paraelectric barium aluminum oxide, under biaxial strain of -1.2% in the (0001) plane by DFT (PBEsol) → volume 14.6 Å³/atom [measured: unstrained BaAl2O4 (P6322): volume = 14.82 Å³/atom (diffraction)]
LaNiGa3 (I4mm), +1.5% uniaxial strain along [001] by r2SCAN meta-GGA → volume 18.8 Å³/atom
HfZrTi6Ge4 (Amm2) by PET-OMat-S (machine-learned potential) → volume 17.2 Å³/atom
Ga₅AlAs₂Sb₄ (C2, No. 5) by DFT-LDA (remark: doubtful: it includes the strain energy of another functional's geometry) → formation energy per atom -0.19 eV/atom
hexagonal cadmium(II) telluride, under biaxial strain of +0.8% in the (101̄0) plane by r2SCAN meta-GGA → volume 35.6 Å³/atom [measured: unstrained CdTe (F-43m): volume = 34.01 Å³/atom (diffraction)]
MnCo₄Ni (P2/m, No. 10) by r2SCAN meta-GGA → average distance from the Ni site to its 12 nearest neighbors 2.526 angstrom
RbAuI4O12 (C2) by DFT (PBEsol) → calculated energy band gap 2.29 eV [measured: band gap = 2.5 eV]
CoNi3Pt4 (I4/mmm) by DFT (PBEsol) → unit cell dimension a 5.357 angstrom, lattice constant c 7.176 angstrom, density 16.38 g/cc, mean distance to the closest neighbouring atom 2.609 angstrom